- NaLi2Cu3Cl6 (space group P31m, No. 157): PBE+U volume 21.8 Å³ per atom
- PdAuSn2 (space group P-3m1, No. 164): PBEsol volume 20.9 Å³ per atom
- Ag8OF3 (space group P-3m1, No. 164): r2SCAN volume 14.7 Å³ per atom
- Pt2SiGe (space group Pmc21, No. 26): PBEsol volume 15.6 Å³ per atom
- MgZnO2 (space group P4/mmm, No. 123): PBEsol volume 9.6 Å³ per atom
- CdHgTe2 (space group P3m1, No. 156): r2SCAN volume 35.5 Å³ per atom
- cubic SrTiO3 (space group Pm-3m): PBE volume 12.3 Å³ per atom; vs experiment: volume = 11.91 Å³/atom (diffraction)
- HfTi2ZrO8 (space group Amm2, No. 38): AM05 volume 10.4 Å³ per atom
- YScInN3 (space group Imm2, No. 44): r2SCAN volume 13.0 Å³ per atom
- Hg2SSe (space group P3m1, No. 156): PET-MAD-S 1.6 (machine-learned potential) volume 28.0 Å³ per atom
- TiPdAlAs (space group Pmn21, No. 31): PBE volume 17.1 Å³ per atom
- InGa2Al9N12 (space group P31m): PET-MAD-S 1.6 (machine-learned potential) volume 11.0 Å³ per atom
- Hf2Ag (space group I4/mmm, No. 139): PBE volume 20.7 Å³ per atom
- TlInS2-III (space group P63/mmc, No. 194): PET-OMAD-S (machine-learned potential) volume 23.3 Å³ per atom; vs experiment: volume = 23.43 Å³/atom (diffraction)
- orthorhombic CaHfO3 (space group Pnma): LDA volume 12.2 Å³ per atom
- β-TaNO: SevenNet-0 (machine-learned potential) volume 10.9 Å³ per atom; vs experiment: volume = 10.76 Å³/atom (diffraction)
- chalcopyrite AgGaSe2: PBEsol volume 24.5 Å³ per atom; vs experiment: volume = 24.26 Å³/atom (diffraction)
- AlIn3P4 (space group P-43m, No. 215): PBE volume 24.9 Å³ per atom
- Na3SbSe2S2 (space group Fmm2, No. 42): r2SCAN volume 25.1 Å³ per atom
- CoNiCu (space group P3m1, No. 156): EAM (force field) volume 11.3 Å³ per atom
- In2TeSe (space group R3m): r2SCAN+D3(BJ) volume 32.6 Å³ per atom
- Rb3NaO12 (space group I-42m, No. 121): PBE volume 18.6 Å³ per atom
- Y2ScAlGa4N8 (space group C2/m): PBEsol volume 10.9 Å³ per atom
- ZrSiC2 (space group R3m, No. 160): SevenNet-0 (machine-learned potential) volume 13.4 Å³ per atom
- Mg4ZnO5 (space group R-3m, No. 166): MACE-MPA-0 (machine-learned potential) volume 9.8 Å³ per atom
- hexagonal Gd2O3: PBE volume 14.5 Å³ per atom; vs experiment: Gd2O3 (Ia-3): volume = 15.70 Å³/atom (diffraction)
- rutile RhO2: SevenNet-l3i5 (machine-learned potential) volume 10.8 Å³ per atom
- VSnS4 (space group P2/m): PBE+D3(BJ) volume 19.5 Å³ per atom
- Mg3SnSi2N6 (space group P31m, No. 157): PBE+D3 volume 12.0 Å³ per atom
- InAl3N4 (space group Cm, No. 8): PBEsol volume 11.6 Å³ per atom
- TiCo6Ge6 (space group P6/mmm, No. 191): PBE volume 13.0 Å³ per atom
- Pt2Mo-type VNi2: MEAM (force field) (remark: doubtful: it relaxed to a cell whose proportions differ from the given one's by over 8%) volume 12.1 Å³ per atom; vs experiment: volume = 11.57 Å³/atom (diffraction)